{"formula": "PbS (lead(II) sulfide)", "sg": "P6₃/mmc, #194", "xc": "PW91", "remark": "doubtful: it includes the strain energy of another functional's geometry", "ΔE relative to the B1 phase [meV atom⁻¹]": 61.42}
{"formula": "lonsdaleite germanium", "case": "uniaxial strain ε = -0.75% along [112̄0]", "xc": "Tersoff (force field)", "mean atomic volume [Å^3/atom]": 22.5, "lab value": "unstrained Ge (Fd-3m): volume = 22.64 Å³/atom (298 K, diffraction)"}
{"formula": "NbMoS₂Se₂", "sg": "P3m1, #156", "xc": "MACE-MPA-0 (machine-learned potential)", "remark": "doubtful: it includes the strain energy of another functional's geometry", "formation energy from the elements [eV atom⁻¹]": -0.80}
{"formula": "FeCo₂Pt", "sg": "P2/m, #10", "case": "shear strain of +3.38% between the [010] and [100] directions", "xc": "revTPSS", "density of electronic states g(E) within roughly 0.2 eV on either side of the Fermi level [states/eV per atom]": 0.842, "average band velocity magnitude at EF [10⁵ m/s]": 3.135, "spin polarization ratio near the Fermi energy [%]": -61.98, "maximum spin magnetic moment on a single atom [Bohr magnetons]": 2.744}
{"formula": "tetragonal rutile tin dioxide", "xc": "DFT-LDA", "lowest optical phonon frequency at Γ (imaginary shown as negative) [cm^-1]": 94.52}
{"formula": "ordered In₀.₅Al₀.₅N", "sg": "R3m, #160", "case": "uniaxial strain ε = -0.8% along [0001]", "xc": "PBE+D3", "hole conductivity effective mass (directional harmonic mean) [m0]": 0.333, "strain energy [meV atom⁻¹]": 0.787, "axial stress under uniaxial loading (tensile positive) [GPa]": -2.386}
{"formula": "Ba2SrSO6", "sg": "Fm-3m", "xc": "WC", "electron effective mass [m0]": 0.50}
{"formula": "EuCo₂As₂", "sg": "I4/mmm, #139", "xc": "DFT (PBE)", "maximum spin magnetic moment on a single atom [Bohr magnetons]": 6.499}
{"formula": "ZrTi₅N₆", "sg": "C2/m, #12", "case": "uniaxial strain ε = +1.5% along [100]", "xc": "PET-OMAD-S (machine-learned potential)", "strain energy [meV atom⁻¹]": 2.168, "axial stress under uniaxial loading (tensile positive) [GPa]": 4.759}
{"formula": "CrPO₅", "sg": "P4/n, #85", "xc": "vdW-DF-cx", "maximum spin magnetic moment on a single atom [Bohr magnetons]": 0.950}
{"formula": "RuCo2Ni3Si3", "sg": "Amm2", "xc": "SevenNet-l3i5 (machine-learned potential)", "remark": "doubtful: it relaxed to a cell whose proportions differ from the given one's by over 8%", "mean atomic volume [Å^3/atom]": 11.6}
{"formula": "GeTa4C4Sn", "sg": "P3m1", "xc": "DFT (PBEsol)", "computed bandgap [eV]": 0.00}
{"formula": "CoZnOTe", "sg": "R3m, #160", "xc": "SevenNet-l3i5 (machine-learned potential)", "mean atomic volume [Å^3/atom]": 16.2}
{"formula": "WMoO6", "sg": "P4/n", "case": "-1.5% uniaxial strain along [100]", "xc": "DFT (PBE)", "strain energy [meV atom⁻¹]": 1.498, "axial stress under uniaxial loading (tensile positive) [GPa]": -1.885}
{"formula": "EuPd₂Sn₂", "sg": "P4/nmm, #129", "case": "-0.75% biaxial strain parallel to (100)", "xc": "PET-OMat-S (machine-learned potential)", "mean atomic volume [Å^3/atom]": 23.2}
{"formula": "Au₅Ag₂", "sg": "R3̄m, #166", "case": "+1.5% biaxial strain parallel to (0001)", "xc": "DFT (PBE)", "mean atomic volume [Å^3/atom]": 18.1}
{"formula": "Hg₂Ga₂Se₃Te", "sg": "P3m1, #156", "xc": "PBE+D3(BJ)", "mass density [g cm⁻³]": 7.254, "avg. NN distance rNN [Å]": 2.580, "a [Å]": 3.749, "unit-cell edge length c [Å]": 17.02, "mean distance between the mercury site and the 4 closest atoms [Å]": 2.772}
{"formula": "MoSTe", "sg": "Cm, #8", "case": "+4.5% uniaxial deformation along [001], cell otherwise fixed", "xc": "GW (G0W0 from PBEsol)", "computed minimum direct band gap [eV]": 1.116}
{"formula": "Mo₂SSe₂Te", "sg": "Cm, #8", "case": "uniaxial strain ε = +2.4% along [001]", "xc": "PBE+D3(BJ)", "mean atomic volume [Å^3/atom]": 20.4}
{"formula": "CuSbSe₂ (copper antimony diselenide)", "sg": "R3m, #160", "xc": "DFT (PBE)", "a [Å]": 4.184, "unit-cell edge length c [Å]": 21.31, "mass density [g cm⁻³]": 5.294, "avg. NN distance rNN [Å]": 2.538, "shortest bond length from Cu to its first coordination sphere [Å]": 2.433, "first-shell Cu bond distance (max.) [Å]": 2.526}
{"formula": "SrZrRu6Si4", "sg": "P6/mmm", "case": "at 4 GPa", "xc": "DFT (PBEsol)", "a [Å]": 5.440, "unit-cell edge length c [Å]": 7.209, "mass density [g cm⁻³]": 8.067, "avg. NN distance rNN [Å]": 2.501, "shortest bond length from Ru to its first coordination sphere [Å]": 2.361, "first-shell Ru bond distance (max.) [Å]": 2.720}
{"formula": "alpha-quartz beryllium fluoride", "xc": "DFT (PBEsol)", "remark": "doubtful", "hole conductivity effective mass (directional harmonic mean) [m0]": 6.371}
{"formula": "MoRu", "sg": "P4/mmm, #123", "case": "fixed MoCu cell", "xc": "DFT (PBEsol)", "density of electronic states g(E) within roughly 0.2 eV on either side of the Fermi level [states/eV per atom]": 1.162, "average band velocity magnitude at EF [10⁵ m/s]": 5.785}
{"formula": "ordered Mg₀.₅Cd₀.₅F₂", "sg": "Cmmm, #65", "case": "+0.5% biaxial strain parallel to (001)", "xc": "HSE06@PBE", "computed bandgap [eV]": 6.27}